Within r²SCAN+U+rVV10, WMoCl6 (R3) is found to have a formation energy per atom of -1.20 eV/atom.

Within r²SCAN+U+rVV10, MgTiSCl3 (Pc) is found to have a net magnetization of 0.00 μB/atom.

CsCoFeO4 (P31c) was studied in DFT (r2SCAN), where its density ρ equals 4.10 g/cc, its energy above the convex hull of competing phases equals 11 meV/atom and its cohesion energy equals 4.60 eV/atom.

Within DFT (r2SCAN), T2-W<sub>5</sub>SiB<sub>2</sub> is found to have a formation energy per atom of -0.27 eV/atom.

Within r²SCAN+rVV10, ZrTiTe (P4/nmm, tetragonal) is found to have a cell volume per atom of 23.2 A^3/atom.

Ag<sub>2</sub>WSe<sub>4</sub> (I-42m, tetragonal) was studied in hybrid DFT (HSE06), where its theoretical electronic band gap equals 1.51 eV.

Sb<sub>2</sub>OCl<sub>8</sub> (C2/m, monoclinic) was studied in r²SCAN+D4, where its density ρ equals 2.88 g/cc and its energy above the convex hull of competing phases equals 28 meV/atom.

HfCo<sub>5</sub> (P6/mmm, hexagonal) was studied in DFT (r2SCAN), where its largest site-resolved magnetic moment equals 1.83 μ_B, its magnetisation μ<sub>0M</sub> equals 1.14 T, its magnitude of the spin polarization at the Fermi level equals 61 % and its min(E<sub>non</sub>-FM) − E<sub>FM</sub> equals 119.1 meV per magnetic atom.

Ag<sub>5</sub>Fe<sub>3</sub>Ga<sub>2</sub>S<sub>10</sub> (Pm, monoclinic) was studied in DFT (r2SCAN), where its density ρ equals 4.59 g/cc, its energy above the convex hull of competing phases equals 21 meV/atom and its cohesion energy equals 3.68 eV/atom.

Within r²SCAN+U, Na<sub>3</sub>Fe<sub>2</sub>SbO<sub>6</sub> (C2/m, monoclinic) is found to have a cell volume per atom of 11.4 A^3/atom. Experimentally, Na3Fe2SbO6 (C2/m) has a volume of 11.28 Å³/atom (298 K, diffraction).

Within DFT (r2SCAN), GdSbTe (P4/nmm) is found to have a net magnetization of 0.00 μB/atom.

Within r²SCAN with spin-orbit coupling, Na3LaBi2 (P-3m1) is found to have a VB-edge spin splitting Δ<sub>v</sub> from r2SCAN of 0.000 meV, a r2SCAN-calculated Rashba SOC parameter α of the VB edge of 0.00 eV Å, a CB-edge spin splitting Δ<sub>c</sub> from r2SCAN of 0.000 meV, a CBM Rashba splitting parameter calculated with r²SCAN of 0.00 eV Å and a valley splitting at the valence band maximum (r2SCAN) of 0.000 meV.

Within DFT (r2SCAN), CrFe<sub>2</sub>SnGe<sub>2</sub> (Cmmm, orthorhombic) is found to have a density ρ of 7.43 g/cc, an energy above the convex hull of competing phases of 85 meV/atom, a cohesion energy of 3.92 eV/atom and a D(E<sub>F</sub>) of 0.46 per eV per atom.

Within DFT (r2SCAN), yttrium borate (R-3c, rhombohedral) is found to have a density ρ of 4.13 g/cc, an energy above the convex hull of competing phases of 32 meV/atom and a cohesion energy of 7.11 eV/atom.

Within DFT (r2SCAN), PbHgF<sub>6</sub> (R-3, rhombohedral) is found to have a net magnetization of 0.00 μB/atom.

LiBeH3 (C2/c) was studied in DFT (r2SCAN), where its theoretical direct band gap equals 5.43 eV.

zincblende gallium(III) arsenide (F-43m, cubic) was studied in DFT (r2SCAN), where its theoretical direct band gap equals 0.96 eV. In experiments on it, the band gap is 1.35 eV (ZnS type, 298 K).

Na2BaP4O12 (P4/nbm) was studied in DFT (r2SCAN), where its theoretical direct band gap equals 6.18 eV.

Si2OBr6 (P42nm) was studied in hybrid DFT (HSE06), where its theoretical direct band gap equals 5.66 eV.

ScNiP (P-62m, hexagonal) was studied in DFT (PBE), where its theoretical electronic band gap equals 0.00 eV.

NdSeCl (P-62m) was studied in DFT (PBE), where its density ρ equals 5.88 g/cc and its energy above the convex hull of competing phases equals 34 meV/atom.

CsRhTiO<sub>4</sub> (Pmmn, orthorhombic) was studied in r²SCAN+rVV10, where its cell volume per atom equals 15.3 A^3/atom.

TiPO<sub>3</sub>F<sub>3</sub> (P2<sub>1</sub>/m, monoclinic) (non-spin-polarized) was studied in r²SCAN+rVV10, where its cell volume per atom equals 14.1 A^3/atom.

Within LAK, Li<sub>5</sub>Zn<sub>2</sub>P<sub>3</sub> (P3m1, trigonal) is found to have a cell volume per atom of 14.8 A^3/atom.